Computed values

Task: estimate the DFT-PBEsol result for tetragonal InGa2AsSb2 (space group I-4m2, no. 119).
Answer: elastic stiffness constant C44 34.22 GPa, Poisson's ratio (Voigt–Reuss–Hill average) 0.278, calculated Vickers hardness (empirical relation) 4.100 GPa, longitudinal wave velocity of the polycrystalline aggregate 3.982 km/s, transverse acoustic velocity v_T in polycrystalline form 2.208 km/s and Debye temperature from elastic constants 239.8 K

Q: What does MACE-MPA-0 (machine-learned potential) give for hexagonal tungsten chromium antimonide WCrSb2 (space group P-6m2, no. 187) (remark: not the ground state; doubtful: it relaxed to a cell whose proportions differ from the given one's by over 8%)?
A: The elastic stiffness constant C44 is 94.82 GPa, the Poisson's ratio (Voigt–Reuss–Hill average) is 0.229, the longitudinal wave velocity of the polycrystalline aggregate is 3.769 km/s, the transverse acoustic velocity v_T in polycrystalline form is 2.234 km/s and the Debye temperature from elastic constants is 271.9 K.

Q: What does PET-OMat-S (machine-learned potential) give for trigonal tungsten vanadium carbide WVC2 (space group P3m1, no. 156)?
A: The elastic stiffness constant C44 is 38.40 GPa.

Task: estimate the DFT-r2SCAN result for Rh.
Answer: elastic stiffness constant C44 188.5 GPa, Poisson's ratio (Voigt–Reuss–Hill average) 0.260, longitudinal wave velocity of the polycrystalline aggregate 6.286 km/s, transverse acoustic velocity v_T in polycrystalline form 3.581 km/s and Debye temperature from elastic constants 492.4 K
Experiment gives it a C44 of 184 GPa (single crystal), a Poisson's ratio of 0.26 (fcc, 298 K, annealed), a longitudinal speed of sound of 6190 m/s (fcc, 293 K), a transverse speed of sound of 3470 m/s, or 3.47 km/s and a Debye temperature of 480 K (compiled low-temperature limit).

Q: What does MEAM (force field) give for L10 CoNi?
A: The elastic stiffness constant C44 is 132.3 GPa, the Poisson's ratio (Voigt–Reuss–Hill average) is 0.298, the longitudinal wave velocity of the polycrystalline aggregate is 6.157 km/s, the transverse acoustic velocity v_T in polycrystalline form is 3.305 km/s and the Debye temperature from elastic constants is 493.8 K.

Q: What does PET-OMAD-S (machine-learned potential) give for Y2InN3 (space group I4/mmm)?
A: The elastic stiffness constant C44 is 102.6 GPa, the Poisson's ratio (Voigt–Reuss–Hill average) is 0.231, the longitudinal wave velocity of the polycrystalline aggregate is 6.644 km/s, the transverse acoustic velocity v_T in polycrystalline form is 3.929 km/s and the Debye temperature from elastic constants is 540.4 K.

Q: What does PET-OMat-S (machine-learned potential) give for SnGe3Te4 (space group R-3m)?
A: The elastic stiffness constant C44 is 43.04 GPa, the Poisson's ratio (Voigt–Reuss–Hill average) is 0.236, the longitudinal wave velocity of the polycrystalline aggregate is 3.528 km/s, the transverse acoustic velocity v_T in polycrystalline form is 2.074 km/s and the Debye temperature from elastic constants is 224.2 K.
As measured, Ge0.75Sn0.25Te (alloy, R3m) has a longitudinal speed of sound of 3 km/s (resonant ultrasound spectroscopy) and a transverse speed of sound of 1.6 km/s (resonant ultrasound spectroscopy). As measured, SnGe3Te4 (alloy, R3m) has a Poisson's ratio of 0.29 (resonant ultrasound spectroscopy at room temperature).

Q: What does DFT-PBE give for Ga2AlP2As (space group P3m1) (on the lattice of In2AlP2As)?
A: The elastic stiffness constant C44 is 34.12 GPa.